Calculated properties

Compound	Space group	System	lab value	Functional	Remark	Result
trigonal sodium hexachloroplumbate	No. 164	-	-	r²SCAN	-	theoretical Eg (direct) 1.657 eV
tetragonal YHfCu4	No. 123	-	-	PBEsol	without LO-TO splitting	highest optical phonon frequency at Γ 205 cm⁻¹
YBiV2O8	I-4m2	-	-	LDA	-	mean atomic volume 13.3 Å3/atom
rhombohedral In6AlP7	No. 160	-	-	B3LYP+SOC	-	theoretical E_gap 1.79 eV
tetragonal BaMg2Cu2	No. 139	uniaxial strain ∥ [001]: -1.5%	-	HSE06	-	mean atomic volume 24.5 Å3/atom
triclinic Y2Cl2I3Br	No. 1	-	-	rVV10	doubtful	conduction-band effective mass 1.22 m_0
trigonal KCaBiI6	No. 149	-	-	r2SCAN+D3(BJ)-ATM	doubtful: it includes the strain energy of another functional's geometry	E_form -1.46 eV/atom
trigonal RbNaZn2As2	No. 164	at the lattice parameters of RbNaZn2P2	-	PBEsol	-	min. optical phonon freq. at Γ (imag. as negative) 54.19 cm⁻¹
tetragonal Al2ScPd3	No. 123	-	-	BEEF-vdW	-	DOS near EF (about ±0.2 eV) 0.497 states/eV per atom
MoSn2Se6	C2/m	-	-	rVV10	-	incompressibility 38 GPa
Ni3InSn2	P6/mmm	+1.5% biaxial strain in the (0001) plane	-	HSE06	without LO-TO splitting	highest optical phonon frequency at Γ 249 cm⁻¹
orthorhombic TiNbRu3Ag	No. 38	-	-	LDA	-	DOS near EF (about ±0.2 eV) 0.627 states/eV per atom
tetragonal Sc2SbTe	No. 123	-	-	rSCAN	-	DOS near EF (about ±0.2 eV) 0.491 states/eV per atom; average band velocity magnitude at EF 5.382 10⁵ m/s; total energy with respect to the R-3m structure 5.77 meV atom⁻¹
orthorhombic HfTi2GeO8	No. 65	-	-	PBEsol	-	E_form -2.89 eV/atom
Mg2V2O7	P-1	-3% biaxial strain in the (010) plane	-	PBEsol	-	theoretical E_gap 2.72 eV
trigonal magnesium orthosilicate	No. 164	uniaxial strain ∥ [1-100]: +2.4%	unstrained Mg2SiO4 (Pnma): volume = 10.36 Å³/atom (295 K, diffraction)	r2SCAN+D3(BJ)	-	mean atomic volume 10.4 Å3/atom
monoclinic Ca2Hf3O8	No. 12	-	-	PBEsol	doubtful	hole effective mass (harmonic mean over directions) 1.852 m_0
hexagonal NaAgLiSb	No. 186	-	-	PBEsol	-	E_form -0.33 eV/atom
LaNiBN	P4/nmm	-	-	mBEEF	-	DOS near EF (about ±0.2 eV) 0.451 states/eV per atom
monoclinic Cu2SbPS8	No. 5	-	-	DD-r2SCANH	-	theoretical Eg (direct) 1.907 eV
tetragonal MgHgSn2P4	No. 82	uniaxial strain ∥ [001]: -0.8%	-	vdW-DF-cx	-	theoretical E_gap 0.50 eV
tetragonal Ga2MoWO8F2	No. 115	+1.6% uniaxial deformation along [100], cell otherwise fixed	-	PET-OMat-S+D3(BJ) (machine-learned potential)	-	strain energy per atom 2.131 meV atom⁻¹; uniaxial stress σ (positive in tension) 3.155 GPa
LuSc3C2F4	Cm	-	-	rVV10	-	mean atomic volume 13.7 Å3/atom
monoclinic Li4IrO4	No. 12	-	-	PBEsol	not the ground state	mean atomic volume 11.9 Å3/atom
monoclinic Ba2La2O5	No. 12	-	-	HSE06	-	theoretical E_gap 4.25 eV
orthorhombic K4SiGeAs4	No. 23	-	-	MACE-MPA-0+D3(BJ) (machine-learned potential)	-	incompressibility 31 GPa
zinc-blende SiGe	-	at 1.5 GPa	-	PBEsol on HSE06 bands + SOC	-	direction-averaged μe at 300 K 950.4 cm2/V·s; one-third of the trace of the hole mobility tensor at 300 K 1453 cm2/V·s
YScCTe	P-6m2	-	-	MS1	-	E_form -0.94 eV/atom
monoclinic KZrO3	No. 12	-	-	PBEsol	-	ΘD (elastic) 443.1 K
CdPb4S5	Immm	on the lattice of MgPb4S5	-	HSE06	-	theoretical E_gap 0.92 eV
SrLa2Ga3	P4/mmm	-	-	PBEsol+SOC	-	DOS near EF (about ±0.2 eV) 0.693 states/eV per atom
rhombohedral In4NAs2Sb	No. 160	-	-	r²SCAN	without LO-TO splitting	highest optical phonon frequency at Γ 509 cm⁻¹